{"compound": "Nb2CSi", "space_group": "Pmm2, orthorhombic", "system": "with the lattice vectors of W2CSi", "method": "LAK", "calculated band gap [eV]": 0.0}
{"compound": "InGaAsSb", "space_group": "P4mm, tetragonal", "system": "biaxially strained by +1.5% in the (001) plane", "method": "HSE06", "calculated band gap [eV]": 0.0}
{"compound": "Cu6Al2B", "space_group": "Fm-3m, cubic", "method": "rev-vdW-DF2", "calculated band gap [eV]": 0.0}
{"compound": "PbS2", "space_group": "Pnnm", "method": "HSE06", "calculated band gap [eV]": 1.2}
{"compound": "BaSr2CaTe4", "space_group": "P2/m", "system": "+1% biaxial strain in the (100) plane", "method": "HISS", "calculated band gap [eV]": 2.6}
{"compound": "Ti2GaN", "space_group": "R3m, rhombohedral", "method": "HISS", "calculated band gap [eV]": 0.0}
{"compound": "La4Ga2Al", "space_group": "R-3m, rhombohedral", "method": "HSE06", "calculated band gap [eV]": 0.0}
{"compound": "InTe (indium(II) telluride)", "space_group": "R-3m, rhombohedral", "system": "biaxially strained by -0.8% in the (0001) plane", "method": "optB88-vdW", "calculated band gap [eV]": 0.3, "expt.": "unstrained InTe (tetragonal TlSe-type, I4/mcm): band gap 0.4 eV (77 K, scanning tunnelling spectroscopy)"}
{"compound": "stannite CZGeSe", "space_group": "I-42m, tetragonal", "system": "biaxially strained by +1% in the (001) plane", "method": "HSE06", "calculated band gap [eV]": 0.8, "expt.": "unstrained Cu2ZnGeSe4 (phase not stated): band gap 1.63 eV (direct)"}
{"compound": "Mo2RuAl", "space_group": "P4mm", "system": "on the lattice of Mo2RuCu", "method": "HSE06", "calculated band gap [eV]": 0.0}
{"compound": "Ca3N2 (tricalcium dinitride)", "space_group": "P-3m1, trigonal", "system": "biaxially strained by +2.4% in the (10-10) plane", "method": "TPSSh", "calculated band gap [eV]": 2.1, "expt.": "unstrained Ca3N2 (α, anti-bixbyite, Ia-3): band gap 1.55 eV"}
{"compound": "AgAuSn8", "space_group": "C222", "method": "HISS", "calculated band gap [eV]": 0.0}
{"compound": "Cd3Mg4S6Se", "space_group": "R3m", "method": "HSE06", "calculated band gap [eV]": 3.0}
{"compound": "PdNi3Si4", "space_group": "Amm2, orthorhombic", "system": "biaxially strained by -2% in the (100) plane", "method": "HSE06", "calculated band gap [eV]": 0.0}
{"compound": "CsNaSeF6", "space_group": "P312", "method": "r2SCAN0", "calculated band gap [eV]": 6.8}
{"compound": "CdSnGeZnSe4", "space_group": "Pm, monoclinic", "method": "GW (G₀W₀@r2SCAN)", "remark": "doubtful: differences from other cells or methods may come from unequal k-meshes, smearings or other settings", "calculated band gap [eV]": 1.1}
{"compound": "Ni2Bi", "space_group": "Fd-3m, cubic", "method": "optB88-vdW", "calculated band gap [eV]": 0.0}
{"compound": "ZrNBr (zirconium nitride bromide)", "space_group": "P4/nmm, tetragonal", "system": "with the lattice vectors of ThNBr", "method": "MGGAC", "calculated band gap [eV]": 1.5}
{"compound": "Ba2ZnTe2F2", "space_group": "P-4m2", "system": "+2.25% shear strain between [001] and [100]", "method": "HISS", "calculated band gap [eV]": 2.7}
{"compound": "Pb3Ge2S3Se2", "space_group": "R3m", "method": "r2SCANh+SOC", "remark": "doubtful: the cells may differ in a second way, such as a distortion that only some of them made, so their differences needn't come from the stated change", "calculated band gap [eV]": 0.8}
{"compound": "CoPdNi4", "space_group": "Cmmm, orthorhombic", "system": "(001) plane strained biaxially by +2.25%, remaining dimensions unchanged", "method": "r2SCAN", "calculated band gap [eV]": 0.0}
{"compound": "Ga2AlPSb2", "space_group": "P3m1, trigonal", "system": "with the lattice vectors of Ga2AlPAs2", "method": "HSE06", "calculated band gap [eV]": 0.6}
{"compound": "ordered Ta1.25Nb0.75Pt", "space_group": "I4mm, tetragonal", "method": "PBEsol", "calculated band gap [eV]": 0.0}
{"compound": "MgZn3S2Te2", "space_group": "R3m, rhombohedral", "method": "HSE06", "calculated band gap [eV]": 1.5}
{"compound": "zinc-blende GaN", "space_group": "F-43m", "system": "-3% biaxial strain in the (110) plane", "method": "r2SCAN+D3(BJ)", "calculated band gap [eV]": 2.3, "expt.": "unstrained GaN (sphalerite, F-43m): band gap 3.27 eV"}
{"compound": "ε-InSe", "space_group": "P-6m2", "method": "r2SCAN", "calculated band gap [eV]": 0.9, "expt.": "band gap 1.31 eV (4 K, near-band-edge photoluminescence peak)"}
{"compound": "HfTiS4", "space_group": "P-3m1", "system": "+3.6% biaxial strain in the (0001) plane", "method": "SCAN+rVV10", "calculated band gap [eV]": 0.5}
{"compound": "Cs2AgAuTiS4", "space_group": "C222, orthorhombic", "system": "pressure: 2 GPa", "method": "HSE06", "calculated band gap [eV]": 2.1}
{"compound": "Ta2MoWN4", "space_group": "Amm2, orthorhombic", "method": "HSE06", "calculated band gap [eV]": 0.0}
{"compound": "hexagonal zinc telluride", "space_group": "P63mc, hexagonal", "system": "biaxially strained by -0.75% in the (10-10) plane", "method": "HSE06", "calculated band gap [eV]": 2.3, "expt.": "ZnTe (P63mc): band gap 2.3 eV (nanostructure, micro-photoluminescence of single nanowires at room temperature)"}
{"compound": "SnGeSc2S5", "space_group": "R3m", "method": "LDA", "calculated band gap [eV]": 0.0}
{"compound": "Li2MgCdBiSb", "space_group": "Pmm2", "system": "+1.8% shear strain between [001] and [100]", "method": "HSE06", "calculated band gap [eV]": 0.9}